First-principles data

Task: estimate the HSE06@PBE result for Mg2ZnCl6 [C2/m] (on the lattice of Mg2CdCl6).
Answer: theoretical E_g (direct) 5.694 eV

Q: What does HSE06@PBE give for W2S3Se [Pmn21]?
A: The theoretical E_g (direct) is 1.946 eV.

Task: estimate the LAK result for TiZnLi2H8 [No. 2] (under 10 GPa pressure).
Answer: theoretical E_g (direct) 1.386 eV

Task: estimate the AM05 result for beta-Si3N4 (initial symmetry P63/m).
Answer: theoretical E_g (direct) 4.255 eV
As measured, Si3N4 (cubic spinel, Fd-3m) has a band gap of 4.8 eV (powder, soft X-ray absorption and emission spectroscopy).

Q: What does DFT (PBEsol) give for ordered CdSe0.75S0.25 [No. 215]?
A: The theoretical E_g (direct) is 0.579 eV.

Q: What does DFT-LDA give for ordered Mg0.5Zn0.5O [No. 156] (+2.4% equibiaxial strain in (0001), other strain components zero)?
A: The theoretical E_g (direct) is 1.552 eV.
In experiments on Mg0.5Zn0.5O (alloy, P63mc), the band gap is 4.5 eV (film).

Task: estimate the GLLB-SC result for Ti5SiN8 [I-4].
Answer: theoretical E_g (direct) 2.490 eV

Task: estimate the HSE06 hybrid DFT result for ordered K1.5Na0.5TeO3 [No. 147] (-3.6% equibiaxial strain in (0001), other strain components zero).
Answer: theoretical E_g (direct) 5.041 eV

Q: What does HSE06@PBE give for CsCNS [No. 62]?
A: The theoretical E_g (direct) is 5.390 eV.

Q: What does HSE06@PBE give for ordered Cd0.25Mg0.5Zn0.25Te [No. 111] (+2% [100] uniaxial strain)?
A: The theoretical E_g (direct) is 2.292 eV.

Q: What does AM05 give for Ba3ZrTi2O9 [P4mm] (-1% uniaxial strain along [001])?
A: The theoretical E_g (direct) is 1.915 eV.

Task: estimate the HSE06 hybrid DFT result for a 2D form of PtZrSe4.
Answer: theoretical E_g (direct) 1.304 eV

Task: estimate the GW (G0W0@PBE) result for ordered Sc0.25Ga0.75N [No. 187] (under 6 GPa pressure).
Answer: theoretical E_g (direct) 2.011 eV

Q: What does HSEsol give for TiSnSr2O6 [No. 87]?
A: The theoretical E_g (direct) is 4.685 eV.

Q: What does HSE06@PBE give for SnGeSi2O8 [Cmm2]?
A: The theoretical E_g (direct) is 4.359 eV.

Q: What does DFT (PBE) give for ordered Ga0.5Al0.5N [No. 156] (ε_biax = +2% in the (0001) plane)?
A: The theoretical E_g (direct) is 2.675 eV.

Q: What does HSE06@PBE give for ordered MgS0.5Se0.5 [No. 160]?
A: The theoretical E_g (direct) is 3.660 eV.

Q: What does DFT-LDA give for ordered Ba0.5Sr0.5TeO3 [No. 6] (ε_biax = +3% in the (001) plane)?
A: The theoretical E_g (direct) is 2.354 eV.

Q: What does PBE0@PBE give for a 2D form of ordered MoS0.5Se1.5 (+1.5% in-plane biaxial strain)?
A: The theoretical E_g (direct) is 2.507 eV.

Task: estimate the HSE06 hybrid DFT result for AlN [Fm-3m].
Answer: theoretical E_g (direct) 6.895 eV
As measured, AlN (F-43m) has a smallest direct gap of 5.93 eV (film, spectroscopic ellipsometry).

Task: estimate the GW (G0W0@PBE) result for PbMgSSe [No. 160] (ε_biax = -2.4% in the (11-20) plane).
Answer: theoretical E_g (direct) 1.592 eV

Task: estimate the DFT-LDA result for zinc-blende AlP [No. 216].
Answer: theoretical E_g (direct) 3.224 eV
As measured, it has a smallest direct gap of 3.55 eV (300 K).

Task: estimate the mBJ result for Al2YScO6 [No. 146].
Answer: theoretical E_g (direct) 5.959 eV

Task: estimate the HSE06@PBE result for Li2GeO3 [Cmc21].
Answer: theoretical E_g (direct) 5.598 eV
As measured, Li2GeO3 (Cmc21) has an optical gap of 6.0 eV.